First-principles data

Fe2MnNi (#166)
functional: PBEsol
remark: doubtful
net magnetization: 0.6 Bohr magnetons per atom

spinel nickel chromite (#227)
functional: PBEsol
lattice parameter a: 8.218 Å
calculated density: 5.425 g/cm3
average nearest-neighbor distance: 1.951 Å
d_min(Cr–first shell): 1.963 Å
maximum distance from Cr to its first-shell neighbors: 1.963 Å
experiment: a = 8.316 Å (spinel, polycrystal, 298 K, x-ray diffraction), density = 5.27 g/cm³ (spinel)

Nb2S3Se (P-3m1)
functional: PBE
remark: doubtful: it includes the strain energy of another functional's geometry
E − E(P-6m2 order, 15% unlike pairs): -3.863 meV/atom

Ga3Sc2AlPN5 (#143), +1.5% biaxial strain in the (11-20) plane
functional: MACE-MPA-0+D3(BJ) (machine-learned potential)
total energy per atom referenced to zero strain: 3.474 meV/atom
average in-plane stress (tensile positive): 2.816 GPa

zinc-blende ZnS
functional: r2SCAN
melting point: 1791 K
experiment: ZnS (wurtzite, P63mc): melting point = 1850 °C (at 150 atm)

Sr2Pd4As2SbP (P4mm), +0.8% biaxial strain in the (100) plane
functional: PBE
electronic density of states near the Fermi level (within about 0.2 eV): 0.442 states/eV per atom
total energy per atom referenced to zero strain: 1.137 meV/atom
average in-plane stress (tensile positive): 1.171 GPa

HfGeSi (#15)
functional: r2SCAN
electronic density of states near the Fermi level (within about 0.2 eV): 0.284 states/eV per atom

In4HfZrSi2O14 (#8)
functional: PBE
cell volume per atom: 14 A^3/atom

η2-AlCu (C2/m), +3% uniaxial strain along [001]
functional: r2SCAN
cell volume per atom: 14 A^3/atom
experiment: unstrained AlCu (C2/m): volume = 14.03 Å³/atom (diffraction)

NbCrSi (#189), +0.8% uniaxial strain along [11-20]
functional: PET-OMat-S (machine-learned potential)
cell volume per atom: 14 A^3/atom

B2 BePd (#221)
functional: PBEsol
remark: without LO-TO splitting
ω_max(Γ): 383 cm^-1

FeO2 (iron dioxide) (#227)
functional: PBE
calculated electronic band gap: 0.0 eV

Al3As2Sb (#44), +2.4% uniaxial strain along [100]
functional: PBEsol
cell volume per atom: 25 A^3/atom

WRe3S2Se6 (#156)
functional: rVV10
E_f: -0.2 eV per atom

Fe5Pd (P-3m1), on the lattice of Fe5Ni
functional: PBEsol
net magnetization: 2.2 Bohr magnetons per atom

HfVO4 (#31)
functional: MACE-MPA-0 (machine-learned potential)
remark: without LO-TO splitting
ω_max(Γ): 736 cm^-1

GeSSe, 2D form, -1.2% uniaxial strain in its plane, at right angles to a shortest lattice vector
functional: LDA
remark: doubtful
vacuum work function: 5.5 eV

ZrSn3S8 (#166), -2% uniaxial strain along [0001]
functional: PET-OMat-S (machine-learned potential)
total energy per atom referenced to zero strain: 2.228 meV/atom
uniaxial tensile stress (negative in compression): -1.476 GPa

VSe2 (vanadium diselenide), 2D form, on the lattice of VS2
functional: r2SCAN
lowest q = 0 optical phonon frequency ν_opt (minus sign if imaginary): 146.4 cm^-1

WMoS4 (Pm), +2.25% biaxial strain in the (001) plane, other dimensions held
functional: HSE06@PBE
calculated lowest direct bandgap: 2.090 eV
experiment: unstrained WMoS4 (alloy, P63/mmc): smallest direct gap = 1.92 eV (80 K, reflectance)

Bi (bismuth) (#129), at 3 GPa
functional: PBE
cell volume per atom: 33 A^3/atom
experiment: Bi (R-3m) at ambient pressure: volume = 35.39 Å³/atom (diffraction)

Na4NBr (#187)
functional: PBE
calculated density: 2.237 g/cm3
average nearest-neighbor distance: 2.649 Å
lattice parameter a: 4.494 Å
mean distance d_avg of the 3 nearest atoms from the Br site: 2.595 Å

cubic gallium arsenide, -1% uniaxial strain along [111]
functional: bond-order (force field)
cell volume per atom: 23 A^3/atom
experiment: unstrained GaAs (F-43m): volume = 22.59 Å³/atom (diffraction)

TaCrN2 (#123), +4.5% biaxial strain in the (001) plane, other dimensions held
functional: LDA
electronic density of states near the Fermi level (within about 0.2 eV): 0.492 states/eV per atom
Fermi-surface average of v_F: 5.719 10⁵ m/s
spin polarization near E_F: 9.77 %
largest on-site spin moment: 2.416 Bohr magnetons